Computed values

compound, symmetry, system, method, remark, result, experimental value
"InGaZnO₄ (amorphous, low density, 5.24 g/cm³)", -, "In atom (neighbours O at 2.04, 2.09, 2.10, 2.11 and 2.26 Å; nearest metal Zn at 2.85 Å; 6.44 Å from the defect) at an O vacancy holding one H (charge 0; as H on metal; the missing O was bonded to 2 Ga and 2 Zn; nearest metals Ga at 1.7 Å, Zn at 2.5 Å, Ga at 2.9 Å, In at 3.3 Å and Zn at 3.5 Å)", LAK on r²SCAN geometries, not checked against measurements; a learned potential made the glass; the isotropic part lacks core polarization; this form is never the stable one in HSE06, A_iso(¹¹⁵In) 51.6 MHz; weakest principal hyperfine coupling to the indium-115 nucleus 47.8 MHz; principal hyperfine parameter Aii of ¹¹⁵In (second largest in magnitude) 48.9 MHz; ¹¹⁵In A-tensor principal value (largest by absolute value) 58.3 MHz, -
W(110) (clean surface), -, "C atom (bonded to H, 2 C and Hf; one of 5 alike) of intact adsorbed HfCp(NMe2)3, coverage 0.88 per nm²", r²SCAN on r²SCAN+rVV10 geometries, "the hole is probably overscreened in this small cell; a charge-transfer final state, so the main line may lie higher", "QTAIM charge of C in the presence of the core hole, including the hole's charge -1.29 e; gain in QTAIM electron population of the adsorbate due to the core hole (exaggerates the charge transfer) 0.80", -
aqueous Si–N bond cleavage in Si(OH)₃-NH₂ (Si3N4 cluster model) by H2O with the assistance of H₂SO₄, -, "3 further explicit waters, etchant at 1 mol/L, its parts already together, associative path", PBE0-D3(BJ)/SMD//B3LYP-D4, this method missed its lab check; ωB97M-V's Si-N barriers are far below those from measured etch rates, ΔG‡ at 25 °C (maximum rise in G from the reactants or any prior on- or off-path minimum) 31.8 kJ mol⁻¹; log10 of the Eyring rate constant per bond (s⁻¹) at 25 °C and 1 M preassociated etchant 7.2, -
"Si(100)-(2×1) with every dimer capped by one NH₂ and one H, the NH₂ groups aligned on one side of the row", -, "C atom (in C2H4O2; bonded to 3 H and C) of reacted acetic acid (inserted into a surface Si-Si bond), coverage 0.85 per nm²", HSE06 ΔSCF on r²SCAN+rVV10 geometries, other products may be lower, "C 1s core ionization energy (relative to the vacuum level of the surface with no adsorbate, calibrated using one experimental peak) 289.33 eV", -
α-cristobalite SiO₂ (101) with silanol number αOH = 4.9 nm⁻² (single silanols), -, "surface O atom (bonded to H and Si, and to Hf of the adsorbate; level with the adsorbate-free surface's top heavy atom) beside the adsorbed product of the step O-H* + Hf(OMe)4 → O-Hf(OMe)3* + MeOH, coverage 0.61 per nm²", r²SCAN+rVV10, the product may have lower forms, bond length d(O-H) 0.97 angstrom; bond length d(O-Si) 1.66 angstrom; O–Hf bond length to the adsorbate 2.35 angstrom, -
"second intermediate (IM2) in the aqueous-phase, H₃PO₄-promoted hydrolysis of the Si-N bond of silicon nitride modeled as the cluster Si(NHSiH₃)F₂-NHSiH₃", -, "3 further explicit waters, etchant at 1 mol/L, associative path; at this point: adduct", ωB97M-V/SMD//B3LYP-D4, -, Wiberg bond index of the Si–N bond to the leaving group 0.80; IAO net charge q(Si) of the central atom 1.90 e; IAO-derived partial atomic charge on the N being displaced -1.18 e; WBI of the newly formed Si–O bond 0.60, -
gas-phase ion-pair formation e⁻ + AlMe(tBu) → AlMe⁺ + tBu⁻ + e⁻, -, -, CCSD(T)//ωB97X-D3(BJ), not checked against measurements, reaction threshold energy from thermochemistry at 0 K 9.19 eV, -
SiClOH* on Si-terminated Mo₅Si₃(110), -, -, r²SCAN+rVV10//rev-vdW-DF2, the same calculation in rev-vdW-DF2 missed its lab check, "ΔE_form (ref. H₂O(g), SiH₄(g), HCl(g), H₂(g)) -2.74 eV", -
interstitial H2O (molecular or as 2 OH) in a-In-Ga-Zn-O with In:Ga:Zn = 1:3:6, -, "at a site beside a void where it rests at charge 0 as two hydroxyls, with O bonded to Zn at 1.96 Å, Zn at 2.01 Å, Zn at 2.08 Å, and O bonded to Zn at 1.96 Å, Zn at 1.97 Å", r²SCAN, "a learned potential made the glass; not checked against measurements, and a related check on crystals missed; one site in one model", reaction energy for dissociation of the molecule into two hydroxyls -0.56 eV, -
non-crystalline In–Ga–Zn oxide with [In]:[Ga]:[Zn] = 5:1:3, -, "O atom (bonded to 3 In at 2.02 to 2.08 Å), defect-free, quenched sample 1", HSE06 on r²SCAN geometries, such values missed their lab check; a learned potential made the glass, oxygen-17 quadrupolar coupling C_Q 5.21 MHz, -
the gas-phase dissociation SiCl3(OH)⁺ → SiCl3⁺ + OH, -, -, ωB97M-V//ωB97X-D3(BJ), not checked against measurements, fragmentation energy at 0 K 2.13 eV, -
Ti in place of one Si atom 3.3 Å below the Ni/Si-terminated NiSi(010) surface, -, axes b < a < c, RPBE on rescaled rev-vdW-DF2 geometries, the same calculation in rev-vdW-DF2 missed its lab check on pure metals, E_f(Ti_Si) with respect to solid Ti and Si 0.44 eV; segregation energy E_seg with respect to the same type of site at a depth of 5.0 Å (negative if this site is favoured) -0.29 eV, -
monoclinic (P21/c) Hf0.5Zr0.5O2 with N on 1.56% of the anion sites and F on 1.56% of the anion sites, -, "stress-free, one quasi-random Hf16Zr16O62NF cell", LDA, not checked against measurements, average ion-clamped dielectric constant ε∞ 5.15, -
"slab model of the orthorhombic Pca21 Hf₀.₅Zr₀.₅O₂ (001) surface (free-standing, 6 cation layers)", -, "polar axis c, Hf and Zr in alternate planes, with 1 NH3 taken up on each face per 26 Å² cell, faces named by its polarization as cut", PBEsol on r²SCAN+rVV10 geometries, "not checked against measurements; the film left that phase as it relaxed, and what it became depends on the search", "surface excess energy per unit area relative to the parent crystal and gaseous NH₃ at 0 K, averaged over both sides 0.752 J/m^2; relative energy ΔE taking the bulk m-phase (P21/c) and isolated NH₃ at 0 K as zero 262.7 meV per cation", -
"antipolar orthorhombic (Pbca) ZrO2 with Ce on 12.5% of the cation sites, with the dopants filling adjacent cation planes in turn, normal to the polar phase's c axis", -, "stress-free, Zr28Ce4O64 cell", r²SCAN+rVV10, -, crystal volume per cation-sublattice site 34.59 Å³, -
Bi₃Sr, Pm3̄m, -, PBEsol, "without dispersion, so weakly bound layers or chains may lie too far apart", cell length a 4.986 angstrom, "a = 5.043 Å (AuCu3 structure, 300 K, powder XRD)"
amorphous indium-gallium oxide (1:1 In:Ga), -, "O atom (bonded to 3 In and 1 Ga; 2.89 Å from the defect) at an O vacancy holding one H (charge +1; as H on metal; the missing O was bonded to 4 In; nearest metals In at 2.2 Å, In at 2.3 Å, In at 2.4 Å, In at 2.5 Å and In at 3.7 Å)", LAK on r²SCAN geometries, such values missed their lab check; a learned potential made the glass, oxygen-17 quadrupolar coupling C_Q 2.52 MHz, -
surface site with coordination number 5 on α-AlF₃(011̄2), -, "reaction Al* + F* + H2(g) → AlH* + HF(g) at a top Al atom (originally bonded to 5 F), 1.92 nm² cell", rev-vdW-DF2//r²SCAN+rVV10, not checked against measurements; a state may be metastable, ΔE_rxn for the ligand-uptake step 2.15 eV, -
CF adsorbate on the clean (0001) surface of cobalt, -, "coverage 1.19 per nm², intact", r²SCAN+rVV10, -, net Bader charge of the adsorbate -0.56 e; Δφ upon adsorption 0.05 eV; size of the Hirshfeld-partitioned spin moment on the adsorbed species 0.19 μ_B, -
gaseous TiCl4(CO)⁻, -, "doublet, anion of: carbonyltetrachlorotitanium", ωB97X-D3(BJ), -, ZPE 0.325 eV; lowest harmonic frequency 27 cm^-1; largest harmonic wavenumber 2238 cm^-1, -
second transition state in the aqueous cleavage of the B-F bond of [B(OH)3-F]⁻ by water, -, "3 further explicit waters, in pure water, dissociative path; at this point: B-O forms", ωB97M-V/SMD//B3LYP-D4, -, IAO net charge q(B) of the central atom 0.93 e; IAO-derived partial atomic charge on the F being displaced -0.70 e; Wiberg bond index of the forming B–O bond 0.32, -
dissociative ionization of gas-phase WO₂I by electron impact to give WOI⁺ + O + 2e⁻, -, -, ωB97M-V//ωB97X-D3(BJ), not checked against measurements, reaction threshold energy from thermochemistry at 0 K 15.21 eV, -
Mo(110)-(2×1) with 0.5 ML of O in threefold hollow sites, -, "O atom (bonded to H and C, and to 2 Mo of the surface) of intact adsorbed EtOH, coverage 0.89 per nm²", RPBE ΔSCF on r²SCAN+rVV10 geometries, not checked against measurements, "core-level O 1s binding-energy shift (relative to O bonded to H and C in gaseous EtOH, after adding the adsorbate-free surface's work function) 0.00 eV", -
the aqueous oxidation of the Si-As bond of Si(OH)3-AsH2 (a cluster model of arsenic-doped silicon) by H2O2, -, "3 further explicit waters, etchant at 1 mol/L, an alternative to the lowest path found, multistep oxidation", PBE0-D3(BJ)/SMD//B3LYP-D4, this method missed its lab check, Gibbs energy of activation at 25 °C taken as the largest increase from the reactants or any preceding minimum 98.6 kJ mol⁻¹, -